Calculated properties

According to GW (G0W0@PBE), hafnium silicate (HfSiO<sub>4</sub>) [F-43m] has a computed min. direct gap of 6.932 eV. According to DFT-PBEsol, ScPb<sub>2</sub>TaO<sub>6</sub> [Pmm2] has a computed min. direct gap of 2.709 eV. Experimentally, GaAl2N3 (alloy, P63mc) has a band gap of 4.87 eV (film, optical transmittance and reflectance). According to B3LYP, GaAl2N3 [Cm] has a computed min. direct gap of 4.975 eV. In experiments on CsCl (CsCl type, Pm-3m), the band gap is 8.3 eV (mostly low-temperature values). At the DFT-PBE level, rock-salt CsCl [Fm-3m] shows a computed min. direct gap of 5.093 eV. In experiments on Sn3N4 (γ, spinel, Fd-3m), the band gap is 1.55 eV. At the DFT-PBEsol level, tin nitride (Sn<sub>3</sub>N<sub>4</sub>) [I-43d] shows a computed min. direct gap of 0.428 eV. According to DFT-PBEsol, ordered Sn<sub>0.25</sub>Si<sub>0.75</sub>C [P-43m] ([111] axis strained uniaxially by +1.6%) has a computed min. direct gap of 1.729 eV. In the lab, ZnS (P63mc) shows a band gap of 3.85 eV (4H). At the TASK level, 4H-zinc sulfide (relaxed from P63mc polymorph 2) shows a computed min. direct gap of 3.966 eV. As measured, unstrained GeS (Pnma) has a smallest direct gap of 1.59 eV (single crystal, 295 K, photoreflectance). At the DFT (LDA) level, GeS [Pnma] (on the lattice of GeSe) shows a computed min. direct gap of 1.414 eV. According to vdW-DF2, zinc metasilicate (ZnSiO<sub>3</sub>) [C2/m] (-2.4% equibiaxial strain in (010)) has a computed min. direct gap of 2.919 eV. At the HSE06@PBE level, In<sub>4</sub>Ga<sub>3</sub>BN<sub>8</sub> [Pm] shows a computed min. direct gap of 1.272 eV. Experimentally, unstrained BaO (NaCl type, Fm-3m) has a smallest direct gap of 3.98 eV (single crystal, 2 K, direct gap at X point). At the DFT-PBEsol level, barium oxide (BaO) [P4/nmm] (cell parameters taken from PbO) shows a computed min. direct gap of 2.543 eV. At the DFT-PBE level, LuBiAl<sub>2</sub>O<sub>6</sub> [P4/mmm] (at p = 7.5 GPa) shows a computed min. direct gap of 3.162 eV. According to B3LYP, ordered Sn<sub>0.25</sub>Ge<sub>0.75</sub>Se [C2/m] has a computed min. direct gap of 0.212 eV. At the rSCAN level, Sr<sub>2</sub>ScNbO<sub>6</sub> [Pmm2] (cell parameters taken from Ba<sub>2</sub>ScNbO<sub>6</sub>) shows a computed min. direct gap of 2.283 eV. In the lab, MgSe (zinc blende, F-43m) shows a band gap of 4.05 eV (300 K). At the GW (G0W0@PBEsol) level, wurtzite magnesium selenide [P6<sub>3</sub>mc] shows a computed min. direct gap of 4.074 eV. In the lab, C (Fd-3m) shows a smallest direct gap of 7.3 eV (diamond, 298 K). According to HSE06@PBE, carbon (C) [Fd-3m] has a computed min. direct gap of 6.899 eV. At the r2SCAN0 level, wolframite-type scandium tantalate [P2/c] shows a computed min. direct gap of 6.828 eV. As measured, unstrained SiO2 (P42/mnm) has an optical gap of 8.75 eV (single crystal, 290 K, optical absorption threshold). At the HSE06@PBE level, silica (SiO<sub>2</sub>) [P6<sub>2</sub>22] (+3% equibiaxial strain in (0001), other strain components zero) shows a computed min. direct gap of 7.329 eV. At the GW (G0W0@PBE) level, niningerite (magnesium sulfide) (+1.5% equibiaxial strain in (111)) shows a computed min. direct gap of 4.936 eV. At the PBE0@PBE level, InGaAl2Sb4 [Pm] shows a computed min. direct gap of 1.497 eV. At the WC level, a nanosheet of gallium telluride (GaTe) (in-plane ε<sub>xx</sub> = ε<sub>yy</sub> = +6%) shows a computed min. direct gap of 0.912 eV. At the GW (G0W0@LDA) level, antifluorite Rb2S [Fm-3m] shows a computed min. direct gap of 3.812 eV. According to HSE06@PBE, Li<sub>2</sub>PbNb<sub>2</sub>O<sub>7</sub> [I4/mmm] has a computed min. direct gap of 4.136 eV. As measured, SiC (cubic, F-43m) has a smallest direct gap of 6.0 eV (300 K). At the HSE06@PBE level, 6H-silicon carbide (relaxed from P63mc polymorph 1) shows a computed min. direct gap of 4.187 eV. At the AM05 level, Pb<sub>3</sub>HfZr<sub>2</sub>Se<sub>9</sub> [P3m1] (at p = 1 GPa) (remark: doubtful: the gap is so narrow that the bands may be crossed or inverted) shows a computed min. direct gap of 0.260 eV. According to HSE06@PBE, rubidium aluminate (RbAlO<sub>2</sub>) [Fd-3m] has a computed min. direct gap of 5.119 eV. According to DFT-PBEsol, a nanosheet of ScSbSe<sub>2</sub>Te (in-plane ε<sub>xx</sub> = ε<sub>yy</sub> = +2%) has a computed min. direct gap of 0.659 eV. When Ba2CaWO6 (I4/m) is measured, the optical gap is 3.6 eV (at room temperature, from the onset of optical absorption). According to DFT-HSE06, barium calcium tungstate (Ba<sub>2</sub>CaWO<sub>6</sub>) [I4/m] has a computed min. direct gap of 4.276 eV. At the mBJ level, Rb2LiRhF6 [P-3m1] shows a computed min. direct gap of 4.224 eV. According to WC, cubic perovskite KPbCl<sub>3</sub> has a computed min. direct gap of 1.946 eV. Experiment gives unstrained In0.5Ga0.5As (alloy, F-43m) a band gap of 0.75 eV. At the PBE0 level, ordered In<sub>0.5</sub>Ga<sub>0.5</sub>As [Cm] ([010] axis strained uniaxially by +2.4%) shows a computed min. direct gap of 1.292 eV. At the WC level, ordered Sn<sub>0.125</sub>Ge<sub>0.125</sub>Si<sub>0.75</sub> [P-42m] ([110] axis strained uniaxially by +1.5%) shows a computed min. direct gap of 0.148 eV.